DFT results

crystal; symmetry; system; measured; method; remark; result
Ca5Ag4Al; P4/mmm; -; -; DFT-r2SCAN; -; calculated band gap 0.00 eV
Cu6Sn; R-3m; -; -; DFT-PBEsol; -; formation energy 0.03 eV per atom
Zr2NiSi; P-1; -; -; DFT-PBEsol; -; volume 17.0 Å³ per atom
FeBiO4; I41md; -; -; DFT-PBEsol; -; net magnetic moment 0.51 μB per atom
CdHgZn2S4; Pm; -; -; SevenNet-l3i5+D3(BJ) (machine-learned potential); -; bulk modulus 65 GPa
Hg4SnSe5; R-3m; -; -; DFT-r2SCAN; -; "density 8.977 g/cm³; mean distance to the nearest neighbour 2.839 Å; lattice constant a 4.108 Å; lattice constant c 49.98 Å; mean distance from the Hg site to its 6 nearest neighbours 2.906 Å"
Ca8Hg6AlCd; Cmmm; -; -; SevenNet-l3i5 (machine-learned potential); -; bulk modulus 36 GPa
HfZrTiSe6; Cm; -; -; HSE06+D3; -; "shortest distance from Zr to its first shell of neighbours 2.656 Å; longest distance from Zr to its first shell of neighbours 2.694 Å"
Cu2PtNiAl4; Fmm2; -; -; r2SCAN+rVV10; -; "density of states within about 0.4 eV of the Fermi level 0.230 states/eV per atom; energy relative to the P4/mmm order -11.89 meV/atom"
PtPd6Cu; P4/mmm; -; -; PET-OMat-S (machine-learned potential); -; formation energy -0.05 eV per atom
SrLa2PbO6; R-3; -; -; MACE-MPA-0 (machine-learned potential); -; volume 17.3 Å³ per atom
ordered Sn0.25Ge0.75Te; Pmmm; at a pressure of 1 GPa; -; DFT (LDA); -; volume 26.5 Å³ per atom
ordered ReS0.5Se1.5; P3m1; -; -; TASK; -; density of states within about 0.2 eV of the Fermi level 0.851 states/eV per atom
TaSn2; P6422; -; -; PET-OMAD-S (machine-learned potential); -; elastic Debye temperature 302.9 K
kesterite copper zinc tin sulphide; -; (110) in-plane biaxial strain of +2.4%; unstrained Cu2ZnSnS4 (I-4): volume 20.02 Å³/atom (293 K, diffraction); PET-OMat-S (machine-learned potential); -; volume 21.0 Å³ per atom
Sn4Zn2S3Se3; C2/m; at a pressure of 1.5 GPa; -; DFT-r2SCAN; -; "longest distance from S to its first shell of neighbours 2.969 Å; change in volume -2.992 %"
Pr2O2Te; P-3m1; -; -; MACE-MPA-0 (machine-learned potential); -; "shear modulus (Hill average) 38.64 GPa; Young's modulus (Hill average) 99.34 GPa; elastic constant C11 120.8 GPa; elastic constant C12 57.22 GPa; elastic constant C13 49.94 GPa; elastic constant C33 139.4 GPa"
RuCu2Al3; P-3m1; -; -; DFT-PBEsol; -; formation energy -0.40 eV per atom
La2Zn5Ga3; P-4m2; -; -; DFT-HSE06; -; calculated band gap 0.00 eV
Zn3Se2Te; I-4m2; -; -; DFT-r2SCAN; -; formation energy -0.73 eV per atom
ZnAs2F12; P-1; -; -; rSCAN; doubtful: it includes the strain energy of another functional's geometry; formation energy -2.31 eV per atom
ReW3O12; Im-3m; -; -; DFT-HSE06; -; density of states within about 0.4 eV of the Fermi level 0.118 states/eV per atom
Hf4MoWPb2; P4/mmm; (100) in-plane biaxial strain of +3%; -; MACE-MPA-0 (machine-learned potential); -; "energy relative to the unstrained cell 14.40 meV/atom; mean in-plane stress, positive in tension 3.464 GPa"
Sr2Bi2S7; Imma; -; -; DFT-r2SCAN; -; "lattice constant a 10.49 Å; lattice constant b 10.93 Å; lattice constant c 10.31 Å; density 4.596 g/cm³; mean distance to the nearest neighbour 2.653 Å"